## Dy-Co-Sn compound Dy6Co2Sn (Immm)
DFT-PBE results
energy of formation: -0.34 eV/atom

## Co2GePSr (Cm)
N12 results
net moment: 0.12 μB/atom

## α-NbO2, (001) biaxial strain, ε∥ = +1%, ε⊥ = 0
MACE-MPA-0 (machine-learned potential) results
lowest optical phonon at the zone centre (negative if imaginary): 68.17 cm⁻¹

## Zr6GaSi (P-6m2), on the lattice of Ti6GaSi
DFT-PBEsol results
density of states within about 0.2 eV of the Fermi level: 0.519 states/eV per atom

## CuMn2InTe4 (I-42m)
DFT (LDA) results
hole mass (harmonic mean over directions): 0.491 m_e
largest spin moment on one atom: 4.578 μB

## MgLaIrGe2 (magnesium lanthanum iridium germanide) (I-4m2)
PET-MAD-S 1.6 (machine-learned potential) results
volume: 19.6 Å³/atom

## ScInGaAlS6 (R3)
DFT-PBEsol results
lowest optical phonon at the zone centre (negative if imaginary): 69.24 cm⁻¹

## Pd-Sn compound Pd3Sn (Fm-3m)
DFT-r2SCAN results
volume: 16.1 Å³/atom
experiment: Pd3Sn (Pm-3m): volume 15.61 Å³/atom (diffraction)

## Y-Co-Ir-Au compound Y2CoIr2Au (C2/m)
MACE-MPA-0 (machine-learned potential) results
bulk modulus: 143 GPa

## C18H4I4N4S4 (P-1)
DFT (LDA) results
remark: doubtful
mean electron mass: 1.44 m_e

## Al5C3N (P63mc)
PET-MAD-S 1.6+D3(BJ) (machine-learned potential) results
energy of formation: -0.51 eV/atom

## trirutile O6Ta2Zn
TPSS results
onset of strong absorption (10 per μm): 3.602 eV
reflectance at 589 nm: 18.47 %
refractive index at 589 nm: 2.508
extinction coefficient at 589 nm: 0.000
refractive index at 193 nm: 1.557
extinction coefficient at 193 nm: 1.356

## Cu-Ni-Sn compound Cu2NiSn (R3m)
MS1 results
remark: doubtful: it includes the strain energy of another functional's geometry
energy of formation: -0.02 eV/atom
experiment: Cu2NiSn (alloy, Fm-3m): formation enthalpy -56.39 kJ/mol, or -0.1461 eV/atom (298 K, tin solution drop calorimetry)

## Ba-Ru-Pd-Zn compound Ba2RuPdZn (Imm2), using the Ca2RuPdZn cell parameters
WC results
density of states within about 0.2 eV of the Fermi level: 0.337 states/eV per atom

## Cr-Ir-Co-Ni compound Cr2Ir2CoNi (Pm)
DFT-r2SCAN results
density of states within about 0.2 eV of the Fermi level: 0.935 states/eV per atom

## NpIr2Si2 (P4/nmm), +2.25% uniaxial strain along [001], other dimensions held
DFT-r2SCAN results
remark: not the ground state
net moment: 0.74 μB/atom

## beta-Ge2Mo (I4/mmm), uniaxial strain ε = -0.8% along [110]
TM results
density of states within about 0.2 eV of the Fermi level: 0.204 states/eV per atom
mean Fermi velocity: 4.172 10⁵ m/s
energy relative to the unstrained cell: 1.381 meV/atom
uniaxial stress, positive in tension: -3.317 GPa

## ZrTa2NiSi4 (zirconium tantalum nickel silicide) (Pmm2), under 3 GPa
HSE12s results
volume: 14.8 Å³/atom

## RbK2Tl3I6 (rubidium potassium thallium iodide) (C2/m)
DFT-r2SCAN results
volume: 45.4 Å³/atom

## Zr-Ir-Rh-In compound Zr3Ir2RhIn3 (P-62m), using the Zr3Ir2RhAl3 cell parameters
OFR2 results
density of states within about 0.2 eV of the Fermi level: 0.508 states/eV per atom

## SnGaF5 (tin gallium fluoride) (Immm)
optB88-vdW results
calculated band gap: 3.10 eV

## Nb-Cr-Mo compound NbCrMo6 (P4/mmm)
DFT-r2SCAN results
density: 9.682 g/cm³
mean distance to the nearest neighbour: 2.706 Å
lattice constant a: 4.432 Å
lattice constant c: 6.291 Å
mean distance from the Cr site to its 8 nearest neighbours: 2.694 Å

## S3SeW2 (Cm), +2.4% isotropic strain within the (100) plane
GFN1-xTB (tight binding) results
remark: doubtful: it relaxed to a cell whose proportions differ from the given one's by over 8%
mean electron mass: 0.58 m_e

## χ-Co3W, (0001) biaxial strain, ε∥ = +2.4%, ε⊥ = 0
DFT-PBEsol results
remark: doubtful
energy relative to the unstrained cell: 27.39 meV/atom

## B2C2LiNa (P-6m2), uniaxial strain ε = +3% along [0001]
DFT-r2SCAN results
mean transverse strain: 0.007 %

## Cr-Cu-Pd compound CrCu2Pd (Fm-3m)
DFT-PBEsol results
remark: not the ground state
lowest optical phonon at the zone centre (negative if imaginary): 167.6 cm⁻¹

## Fe2WMoS8 (iron tungsten molybdenum sulfide) (Imm2)
DFT (LDA) results
net moment: 0.20 μB/atom

## LuNi3Si2 (lutetium nickel silicide) (P6/mmm), +1% isotropic strain within the (0001) plane
DFT-r2SCAN results
lattice constant a: 5.130 Å
lattice constant c: 3.564 Å
density: 8.325 g/cm³
mean distance to the nearest neighbour: 2.425 Å
shortest distance from Lu to its first shell of neighbours: 2.962 Å
longest distance from Lu to its first shell of neighbours: 3.123 Å

## Sc2Se2SnTe2 (P1)
DFT-PBEsol results
volume: 27.2 Å³/atom

## Ge2HfRu4Si2Zr2 (Immm)
DFT-PBEsol results
lowest optical phonon at the zone centre (negative if imaginary): 76.39 cm⁻¹

## B2O9S2 (C2), under 1.5 GPa
DD-RSH-CAM results
calculated smallest direct gap: 12.67 eV

## GaIn2STe2 (P4mm), under 3 GPa
TM results
density of states within about 0.2 eV of the Fermi level: 0.392 states/eV per atom